| formula | space group | system | functional | remark | result | measured |
|---|---|---|---|---|---|---|
| In<sub>3</sub>GaN<sub>4</sub> | Cm, No. 8 | (010) slab, 6.9-Å-thick slab | SCAN | - | valence band maximum below the vacuum level 5.63 eV | - |
| MgZn<sub>3</sub>O<sub>4</sub> | P3m1, No. 156 | - | PET-OMAD-S (machine-learned potential) | - | atomic volume 11.8 Å^3/atom | - |
| Cs<sub>2</sub>TeSeO<sub>8</sub> | I-4m2, No. 119 | - | PBE+D3(BJ) | doubtful: it includes the strain energy of another functional's geometry | formation energy per atom -0.87 eV per atom | - |
| Zn5S4Te | I-4m2 | - | DFT (r2SCAN) | - | m<sub>e</sub>* 0.18 m₀ | - |
| CaAl2C2 | P2/m | (110) surface, 5.0 Å film | RPBE | doubtful: the gap is so narrow that the bands may be crossed or inverted | calculated E<sub>g</sub> (direct) 0.112 eV | - |
| GaAlS<sub>3</sub> | C2/m, No. 12 | (100) slab, 22.7-Å-thick slab | HSE06@PBE | - | CBM depth below vacuum 4.33 eV | - |
| Ru<sub>3</sub>Al | Immm, No. 71 | (010) slab, 8.6-Å-thick slab | DFT-PBEsol | - | mean nearest-neighbour (NN) spacing 2.569 Å; film thickness (nucleus to nucleus) 7.734 Å; shortest interatomic distance d<sub>min</sub> 2.535 Å | - |
| InGaS<sub>2</sub> | Pmn2<sub>1</sub>, No. 31 | - | WC | doubtful: it includes the strain energy of another functional's geometry | formation energy per atom -0.56 eV per atom | - |
| Cu<sub>3</sub>AgO<sub>2</sub> | R-3m, No. 166 | - | DFT-PBE | doubtful | cell length a 5.726 Å; lattice parameter c 9.346 Å; Ag–neighbour distance averaged over the 2 closest atoms 2.303 Å | - |
| ZrHf2C3 | C2/m | - | DFT-PBE | - | N(E) within ~0.4 eV of E<sub>F</sub> 0.151 states/eV per atom | - |
| TiNbCu<sub>2</sub> | P2/m, No. 10 | - | SevenNet-l3i5 (machine-learned potential) | - | formation energy per atom 0.03 eV per atom | - |
| LiGe<sub>2</sub>N<sub>3</sub> | Cmc2<sub>1</sub>, No. 36 | carbon-for-nitrogen substitution (4-fold site), 1 in every 18 substituted | SCAN | doubtful | calculated maximum bandgap in the neighbourhood of the Fermi energy 1.308 eV | undoped LiGe2N3 (Cmc21): band gap 4.16 eV |